First-principles data

Ba1 Hf2 O6 Sn1 (Pmm2) by DFT (LDA) → electron band mass 0.89 m₀
BaSrTi2O6 (Amm2), +3% biaxial strain in the (001) plane by DFT (PBE) → electron band mass 0.64 m₀
Cd5 S6 Zn1 (R3), -3% biaxial strain in the (0001) plane by DFT (PBE) → electron band mass 0.14 m₀
cubic SrTiO$_3$ by AM05 → electron band mass 0.54 m₀ [experiment: electron mass 1.8 mₑ (roughly, a density-of-states mass, at light doping, below 9 K, from the electronic specific heat, on Nb-doped single crystals)]
Mo1 S1 Se1 (P$\bar{6}$m2) by DFT (LDA) → electron band mass 0.63 m₀
B1 O3 Sc1 (R$\bar{3}$c), on the lattice of AlBO3 by DFT (PBE) → electron band mass 1.09 m₀
Ba3 Mn2 O8 (R$\bar{3}$m), +1.5% uniaxial strain along [0001], other dimensions held by DFT (PBEsol) → electron band mass 1.68 m₀
Al2 P1 Sb1 (P3m1), -1.5% uniaxial strain along [11-20] by DFT (PBEsol) (remark: doubtful: the gap is so narrow that the bands may be inverted) → electron band mass 0.17 m₀
Ga1 Lu4 Nb1 O10 (Cc) by DFT (r2SCAN) → electron band mass 0.59 m₀
Ge2 Sb1 Sc1 Te5 (P3m1) by DFT (r2SCAN) → electron band mass 0.19 m₀
Hf1 O6 Pb2 Sn1 (P4/mmm) by DFT (PBEsol) → electron band mass 0.28 m₀
Li1 S6 Sb1 Ti2 (R3), -0.75% uniaxial strain along [0001] by DFT (PBE) → electron band mass 1.05 m₀